Calculated properties

[r²SCAN+rVV10] rhombohedral Sb1 Sc5 Te4 [R-3m]: surface energy γ of the lowest-energy face in its most stable termination = 0.65 J/m², Φ (lowest-energy face, lowest-energy termination) = 3.91 eV
[HSE06] hexagonal C1 Cd1 F1 K1 O3 [P-6c2]: calculated lowest direct bandgap = 4.94 eV, calculated band gap with SOC = 4.94 eV [measured: C1 Cd1 F1 K1 O3 (P-6m2): optical gap = 5.11 eV (powder, diffuse reflectance)]
[HSE06] orthorhombic Cd1 S1 Se4 Zn4 [Imm2]: average volume per atom = 24 Å^3/atom
[r²SCAN+D4] monoclinic Ag1 Al1 P2 S6 [C2]: magnetic moment = 0.0 μB per atom
[r2SCAN] MgTaPt6 [Fm-3m]: shear modulus = 110 GPa, Young's modulus = 288 GPa
[band alignment in G0W0 (on r²SCAN's bands)] tetragonal Sr2SnO4 (distrontium stannate) [P4_2/ncm], (001) surface: G0W0 ionization potential of the most stable surface = 6.01 eV, EA (G0W0) = 0.69 eV
[HSE06 with spin-orbit coupling] rhombohedral lutetium bismuth oxide (LuBiO2) [R-3m]: spin–orbit lowering of the HSE06 gap E_g = 0.00 eV
[DD-RSH-CAM] rhombohedral C2 Mg1 O6 Tl2 [R-3m]: calculated fundamental gap at the DD-RSH-CAM level = 5.76 eV
[an optimally tuned hybrid (PBE-based)] orthorhombic As1 Ge1 Se1 [Pnna]: tuned short-range exact-exchange admixture = 29.3 %, spread of the Wannier function used for tuning = 2.60 Å²
[r²SCAN, without spin-orbit coupling, over all directions] rhombohedral tetraaluminium tricarbide: electron band mass = 0.38 m₀
[r2SCAN] orthorhombic B1 N1 Zr2 [Cmcm], palladium interstitial (Pd_{i}) (remark: with one B atom pushed out of its site, with the framework broken): binding energy for single-Pd insertion = -3.22 eV
[r2SCAN] tetragonal Mn5Ga3 intermetallic [P4/mmm], (111) surface: surface energy = 1.5 J/m²